Calculated properties

ScBe2 (Fd-3m, No. 227) by r2SCAN -> formation energy -0.10 eV atom⁻¹
BaUAu4 (P6/mmm, No. 191) by PBE -> formation energy -0.46 eV atom⁻¹
KLiNi2O4 (C2/m, No. 12) by r2SCAN -> formation energy -1.39 eV atom⁻¹
TaCCl (Pmmn, No. 59), non-spin-polarized by r²SCAN+rVV10 -> formation energy -0.79 eV atom⁻¹
Co2FeGa (Fm-3m) by r2SCAN -> formation energy -0.25 eV atom⁻¹ [expt.: formation enthalpy -103 kJ/mol (give or take 0.027, at 298 K, by direct synthesis calorimetry)]
SrIn2AsP (P-3m1) by r²SCAN+rVV10 -> formation energy -0.79 eV atom⁻¹
YN (P63/mmc, No. 194) by PBE -> formation energy -1.61 eV atom⁻¹ [expt.: YN (fcc, Fm-3m): formation enthalpy -71.5 kcal/mol (298 K)]
Sc4Os7Ge6 (Im-3m) by PBE -> formation energy -0.42 eV atom⁻¹
Rb2TiH6 (Fm-3m, No. 225) by r2SCAN -> formation energy -0.12 eV atom⁻¹
SiF (P-3m1, No. 164) by r²SCAN+rVV10 -> formation energy -1.79 eV atom⁻¹
HfVAl (Cm, No. 8) by r2SCAN -> formation energy -0.31 eV atom⁻¹
Li10Ag2O7 (I-4m2, No. 119) by r2SCAN -> formation energy -1.58 eV atom⁻¹
TiAu (P4/nmm, No. 129), non-spin-polarized by r2SCAN -> formation energy -0.36 eV atom⁻¹
Tl4V2O7 (P-3m1) by r²SCAN+U -> formation energy -1.79 eV atom⁻¹
Li2CuAuO4 (P42/mnm, No. 136) by r2SCAN -> formation energy -1.13 eV atom⁻¹
Li4CaP2 (R-3m, No. 166) by r2SCAN -> formation energy -0.97 eV atom⁻¹